Computed values

compound & symmetry & system & method & remark & result & expt. \\
\hline
Cd4ZnTe5 & Cm, monoclinic & - & GGA-PBEsol & - & cell parameter a 14.97 Å; cell length b 4.510 Å; unit cell dimension c 11.07 Å; crystal density 5.883 g/cm3; mean NN distance 2.731 Å; conventional unit-cell parameter β 119.4 deg & - \\
W2MoSi6 & C222, orthorhombic & (100) in-plane biaxial strain of +2.4%, no out-of-plane cell relaxation & r²SCAN & doubtful: the gap is so narrow that the bands may be crossed or inverted & calculated direct band gap 0.534 eV & - \\
Ge4SSe7 & C2, monoclinic & - & r²SCAN & - & heat of formation -0.32 eV atom⁻¹ & - \\
PbZnSe2 & P-6m2, hexagonal & - & HSE & - & calculated direct band gap 0.775 eV & - \\
CdTeMoO6 & P-421m & - & PBE+D3(BJ) & - & frequency of the lowest Γ-point optical mode (negative values denote imaginary frequencies) 48.06 cm⁻¹; average high-frequency dielectric constant 4.869; long-wavelength index of refraction (isotropic average) 2.207; birefringence Δn (n_e − n_o) -0.243 & size of the birefringence = 0.2868 (at 514 nm, optically negative, ordinary less extraordinary index) \\
Pb3SnZr2O9 & Cmmm, orthorhombic & at 12 GPa & revTPSS & - & calculated electronic band gap 2.58 eV & - \\
NiCuAl4 & P4/mmm, tetragonal & - & SevenNet-l3i5 (machine-learned potential) & - & heat of formation -0.26 eV atom⁻¹ & - \\
MgLaLuS4 & I4mm & - & GGA-PBEsol & - & reciprocal of the direction-averaged inverse hole effective mass 0.734 m_e & - \\